PET-OMat-S (machine-learned potential) run on K2Ta2SeS3 in P3m1 finished: bulk modulus = 72 GPa
DFT (r2SCAN) run on orthorhombic Ga5Sb3Se3 in Pmm2 finished: hole mass (harmonic mean over directions) = 0.206 m_e
DFT-PBEsol run on monoclinic SrCaSe4 in P2/c finished: mean electronic relative permittivity = 8.918, long-wavelength refractive index (mean over directions) = 2.986
MS0 run on cubic Cu2Ge in Fm-3m finished: energy of formation = 0.09 eV per atom
DFT (r2SCAN) run on orthorhombic Na2ZnO2 in Ibam (remark: without LO-TO splitting) finished: top optical phonon = 524 cm⁻¹
Stillinger-Weber (force field) run on monoclinic Cd3ZnHgSe3Te2 in Cm finished: shear modulus (Hill average) = 24.11 GPa, Young's modulus (Hill average) = 62.55 GPa, highest zone-centre vibration of the computed cell = 297.1 cm⁻¹, energy of mixing from Cd3Zn2Se3Te2 and Cd3Hg2Se3Te2 in the Cm structure = 1.993 meV/atom, Poisson's ratio (Hill average) = 0.297, longitudinal speed of sound in a polycrystal = 3.645 km/s
optB88-vdW run on cubic HfCu3 in Pm-3m (remark: without LO-TO splitting) finished: top optical phonon = 178 cm⁻¹
AM05 run on tetragonal CsRbCaCl4 in I4mm finished: mean electron mass = 0.44 electron masses
Hartree-Fock run on monoclinic Mg2ZnO3 in C2/m finished: calculated smallest direct gap = 14.63 eV
DFT-PBEsol run on monoclinic TiMnAu4 in C2/m finished: lowest optical phonon at the zone centre (negative if imaginary) = 65.25 cm⁻¹
hybrid DFT (HSE06) run on In4BPSb4 in R3m finished: energy of formation = 0.06 eV per atom
hybrid DFT (HSE06) run on Cu2ZnBr4 in P-42m finished: lattice constant a = 5.763 Å, lattice constant c = 5.561 Å, density = 4.605 g/cm³, mean distance to the nearest neighbour = 2.454 Å, shortest distance from Br to its first shell of neighbours = 2.441 Å, longest distance from Br to its first shell of neighbours = 2.484 Å
DFT (r2SCAN) run on orthorhombic GeSi3 in Pmma finished: longest distance from Si to its first shell of neighbours = 2.390 Å
PET-OMat-S (machine-learned potential) run on orthorhombic Ca2ZnNi2 in Immm, on the lattice of Ca2MgNi2 finished: lowest optical phonon at the zone centre (negative if imaginary) = 29.32 cm⁻¹
DFT (r2SCAN) run on orthorhombic MgZnS2 in Pmn2_1 finished: density = 2.911 g/cm³, mean distance to the nearest neighbour = 2.361 Å, lattice constant a = 3.940 Å, lattice constant b = 6.817 Å, lattice constant c = 6.534 Å, mean distance from the S site to its 4 nearest neighbours = 2.395 Å
r2SCAN+rVV10 run on monoclinic YCuSnSe2S in Cc finished: volume = 23.3 Å³ per atom
hybrid DFT (HSE06) run on cubic ScPd4Au in F-43m finished: bulk modulus = 152 GPa
hybrid DFT (HSE06) run on orthorhombic GaB3Sb3As in Pmm2 finished: calculated smallest direct gap = 1.166 eV, hole mass (harmonic mean over directions) = 0.196 m_e
DD-r2SCANH run on hexagonal Y2CN2O2 in P6_3/mmc finished: calculated smallest direct gap = 6.197 eV
r2SCAN+D3(BJ) run on LaCuS2 in P3m1, at 1 GPa finished: static permittivity = 14.3
r2SCAN+rVV10 run on orthorhombic cobalt arsenide in Pnma finished: volume = 13.0 Å³ per atom [observed: volume = 13.52 Å³/atom (diffraction)]
DFT (LDA) run on rhombohedral In2Ga5P7 in R3m finished: calculated band gap = 0.71 eV
hybrid DFT (HSE06) run on tetragonal InGa2PAs2 in I-4m2 finished: energy of formation = -0.41 eV per atom
HSE06+D3 run on InGaSSe in P63mc (remark: without LO-TO splitting) finished: top optical phonon = 317 cm⁻¹